Calculated properties

| formula | space group | case | experiment | method | result |
|---|---|---|---|---|---|
| Y2SiGeO7 | Cm | -1% uniaxial strain along [010] | - | r²SCAN | unit-cell parameter a 6.958 Å; b-axis lattice constant 8.979 Å; cell parameter along the c axis 4.864 Å; volumetric mass density 4.358 g/cm^3; ⟨dNN⟩ 1.779 Å; d_min(Y–first shell) 2.214 Å |
| trigonal Hg2STe | P3m1 | (0001) biaxial strain, ε = -0.5% | - | GGA-PBEsol | unit-cell parameter a 4.359 Å; cell parameter along the c axis 7.240 Å; volumetric mass density 7.817 g/cm^3; ⟨dNN⟩ 2.614 Å; d_min(Te–first shell) 2.771 Å; longest Te bond length in the first coordination shell 2.816 Å |
| In2GaAlO6 | Cm | +1% biaxial strain in the (001) plane | - | GGA-PBE | unit-cell parameter a 12.75 Å; b-axis lattice constant 3.271 Å; cell parameter along the c axis 6.017 Å; volumetric mass density 5.659 g/cm^3; ⟨dNN⟩ 1.934 Å; d_min(Ga–first shell) 1.940 Å |
| orthorhombic Co2Ni3Si10 | Immm | +3% strain applied along the [100] axis | - | r²SCAN | unit-cell parameter a 3.883 Å; b-axis lattice constant 5.253 Å; cell parameter along the c axis 18.88 Å; volumetric mass density 4.957 g/cm^3; ⟨dNN⟩ 2.299 Å; d_min(Co–first shell) 2.281 Å |
| PdNi3Ge2Si2 | Pm | -0.5% biaxial strain in the (001) plane | - | GGA-PBEsol | unit-cell parameter a 5.326 Å; b-axis lattice constant 3.385 Å; cell parameter along the c axis 5.828 Å; volumetric mass density 7.647 g/cm^3; ⟨dNN⟩ 2.327 Å; d_min(Si–first shell) 2.231 Å |
| orthorhombic HoRe2Fe10 | Immm | - | - | GGA-PBE | unit-cell parameter a 4.686 Å; b-axis lattice constant 8.433 Å; cell parameter along the c axis 8.595 Å |
| Cu2GaAlO4 | P-3m1 | +2% biaxial strain in the (0001) plane | - | GGA-PBE | unit-cell parameter a 3.007 Å; cell parameter along the c axis 11.39 Å; volumetric mass density 5.354 g/cm^3; ⟨dNN⟩ 1.901 Å; d_min(Cu–first shell) 1.869 Å; longest Cu bond length in the first coordination shell 1.873 Å |
| orthorhombic FeCoNi | Imm2 | - | - | GGA-PBEsol | unit-cell parameter a 2.445 Å; b-axis lattice constant 3.515 Å; cell parameter along the c axis 7.457 Å; volumetric mass density 8.991 g/cm^3; ⟨dNN⟩ 2.445 Å; d_min(Fe–first shell) 2.445 Å |
| MgEr4Co | F-43m | - | - | GGA-PBE | unit-cell parameter a 13.41 Å |
| monoclinic WMoS3Se | Cm | - | - | r²SCAN+D3(BJ) | unit-cell parameter a 12.67 Å; b-axis lattice constant 3.203 Å; cell parameter along the c axis 5.546 Å; volumetric mass density 6.781 g/cm^3; ⟨dNN⟩ 2.421 Å; conventional-cell β 98.21 ° |
| monoclinic TaNb3As2Bi2 | Cm | - | - | GGA-PBEsol | unit-cell parameter a 12.40 Å; b-axis lattice constant 3.588 Å; cell parameter along the c axis 7.369 Å; volumetric mass density 10.85 g/cm^3; ⟨dNN⟩ 2.655 Å; conventional-cell β 106.4 ° |
| SrNi4Ga8 | I4/mmm | - | - | GGA-PBE | unit-cell parameter a 8.730 Å; cell parameter along the c axis 5.166 Å |
| tetragonal Hf2GeSiO8 | I-4 | - | - | GGA-PBE | unit-cell parameter a 4.819 Å; cell parameter along the c axis 10.56 Å; volumetric mass density 7.932 g/cm^3; ⟨dNN⟩ 1.798 Å; d_min(Ge–first shell) 1.786 Å; longest Ge bond length in the first coordination shell 1.786 Å |
| ZrWO5 | Pmm2 | at 5 GPa | - | GGA-PBE | unit-cell parameter a 3.805 Å; b-axis lattice constant 7.662 Å; cell parameter along the c axis 6.270 Å; volumetric mass density 6.451 g/cm^3; ⟨dNN⟩ 1.889 Å; d_min(Zr–first shell) 1.958 Å |
| rhombohedral MgZnHfSnO6 | R3 | +1.2% strain applied along the [0001] axis | - | r²SCAN | unit-cell parameter a 5.232 Å; cell parameter along the c axis 14.40 Å; volumetric mass density 7.047 g/cm^3; ⟨dNN⟩ 2.014 Å; d_min(Mg–first shell) 2.029 Å; longest Mg bond length in the first coordination shell 2.181 Å |
| hexagonal V2WMoS8 | P-6m2 | - | - | rev-vdW-DF2 | unit-cell parameter a 3.165 Å; cell parameter along the c axis 24.17 Å; volumetric mass density 5.054 g/cm^3; ⟨dNN⟩ 2.381 Å |
| monoclinic GaAl2N2P | P21 | +1% strain applied along the [100] axis | - | GGA-PBE | unit-cell parameter a 5.914 Å; b-axis lattice constant 5.463 Å; cell parameter along the c axis 5.863 Å; volumetric mass density 3.690 g/cm^3; ⟨dNN⟩ 2.008 Å; d_min(P–first shell) 2.341 Å |
| TiWTe8 | P422 | -1.2% biaxial strain in the (001) plane | - | GGA-PBEsol | unit-cell parameter a 6.350 Å; cell parameter along the c axis 6.785 Å; volumetric mass density 7.602 g/cm^3; ⟨dNN⟩ 2.811 Å; d_min(W–first shell) 2.807 Å; longest W bond length in the first coordination shell 2.807 Å |
| hexagonal AgCl | P63mc | - | AgCl (face centered cubic, Fm-3m): density = 5.56 g/cm³ | GGA-PBEsol | unit-cell parameter a 4.199 Å; cell parameter along the c axis 6.686 Å; volumetric mass density 4.663 g/cm^3; ⟨dNN⟩ 2.545 Å |
| orthorhombic SbSBr | Pnma | - | a = 8.26, b = 3.97, c = 9.79 Å (diffraction, on the paper's own axes), density = 4.94 g/cm³ (298 K, X-ray) | PBE+D3(BJ) | unit-cell parameter a 8.181 Å; b-axis lattice constant 3.930 Å; cell parameter along the c axis 9.724 Å; volumetric mass density 4.966 g/cm^3; ⟨dNN⟩ 2.656 Å; d_min(Sb–first shell) 2.513 Å |
| Sb2Se2Te | R3m | -2% biaxial strain in the (0001) plane | unstrained Sb2Se2Te (R3m): a = 4.112, c = 29.495 Å (diffraction) | PBE+D3(BJ) | unit-cell parameter a 4.025 Å; cell parameter along the c axis 29.22 Å; volumetric mass density 6.430 g/cm^3; ⟨dNN⟩ 2.891 Å; d_min(Te–first shell) 2.949 Å; longest Te bond length in the first coordination shell 2.949 Å |
| tetragonal Ta2PbSiGe4 | P-42m | (001) biaxial strain, ε = -2% | - | GGA-PBE | unit-cell parameter a 5.873 Å; cell parameter along the c axis 6.114 Å; volumetric mass density 6.989 g/cm^3; ⟨dNN⟩ 2.511 Å; d_min(Pb–first shell) 2.821 Å; longest Pb bond length in the first coordination shell 2.821 Å |
| trigonal Na2Mn2Ga2O7 | P-3m1 | - | - | PBE+U | unit-cell parameter a 5.891 Å; cell parameter along the c axis 8.284 Å |
| trigonal Zn3SSe2 | P3m1 | +1% strain applied along the [1-100] axis | - | GGA-PBEsol | unit-cell parameter a 3.947 Å; cell parameter along the c axis 9.591 Å; volumetric mass density 4.991 g/cm^3; ⟨dNN⟩ 2.380 Å; d_min(Zn–first shell) 2.321 Å; longest Zn bond length in the first coordination shell 2.445 Å |